When InTe (Fm-3m) is measured, the volume is 29.22 Å³/atom (diffraction). We ran r2SCAN meta-GGA on CsCl-type indium(II) telluride and found that its volume is 28.7 Å³/atom.

When orthorhombic yttrium ruthenium boride (YRuB2) (space group Pnma) is calculated with r2SCAN meta-GGA, the volume is 12.4 Å³/atom.